crystal & symmetry & system & functional & remark & result & experiment \\
\hline
H2CoO2 & - & 2D form, collinear up-up-down state & rev-vdW-DF2 & - & net magnetization 0.2 μB/atom & - \\
ordered Cd0.2Zn0.8S0.4Te0.6 & Cm, monoclinic & - & PET-OMAD-S (machine-learned potential) & - & lowest zone-centre optic mode frequency (negative when imaginary) 44.03 1/cm & - \\
EuCd2P2 & P-3m1, trigonal & - & SevenNet-0 (machine-learned potential) & - & mean atomic volume 24 Å³ per atom & - \\
Mg6STe5 & P3m1 & - & DFT-PBEsol & - & calculated E_gap 1.9 eV & - \\
anatase TiO2 & I41/amd, tetragonal & uniaxially strained by -1% along [100] & DFT-HSE06 & - & calculated E_gap 3.8 eV & unstrained TiO2 (I41/amd): band gap = 3.4 eV \\
Ag2ZnGa2S5 & Cm, monoclinic & -1% biaxial strain parallel to (001) & WC & - & electron effective mass m* 0.15 m_0 & - \\
CS2 & Cmce, orthorhombic & pressurized to 3 GPa & r2SCAN+D3(BJ) & - & electron effective mass m* 0.97 m_0 & - \\
BaLiPt & P4/nmm, tetragonal & - & PET-MAD-S 1.6 (machine-learned potential) & without LO-TO splitting & highest phonon wavenumber at q = 0 (without LO–TO splitting) 367 1/cm & - \\
HfZrIr6B & F-43m, cubic & -1.5% biaxial strain parallel to (001) & SevenNet-0 (machine-learned potential) & - & elastic strain energy 7.384 meV atom⁻¹; average in-plane stress (tensile positive) -5.506 GPa & - \\
SiGe3N4O2 & P1 & +4.5% biaxial strain in the (001) plane & r2SCAN+rVV10 & - & hole eff. mass (directional harmonic avg.) 4.196 m_0 & - \\
La4In2O & I4/mmm, tetragonal & - & DFT-PBEsol & - & bulk modulus K 57 GPa & - \\
K2Ba2SbBi & P4mm, tetragonal & - & SCAN+rVV10 & - & ΔEf -0.8 eV/atom & - \\